compound  space group  system  method  calculated bandgap energy [eV]  experiment
LaAlTa2O8  Imm2  -  HSE12  4.98  -
ordered Al0.5In0.5Sb  P-4m2  -  LDA  0.54  -
InB4PSb2As2  P1  -  RS-DDH+SOC  1.17  -
HfAuZnIn  F-43m  -  HSE06  0.00  -
CsYS2  R-3m  -  LDA  1.95  -
Ag2TlInI4  P2/m  in the Na2TlInI4 lattice  r2SCAN50  4.74  -
SrAl2O4  C2  -  HSE06  5.87  SrAl2O4 (P21): optical gap = 6.5 eV (onset of fundamental absorption in VUV spectra)
ordered InSe0.5S0.5  Cm  -2% axial strain in the [010] direction  DD-r2SCANH  2.06  -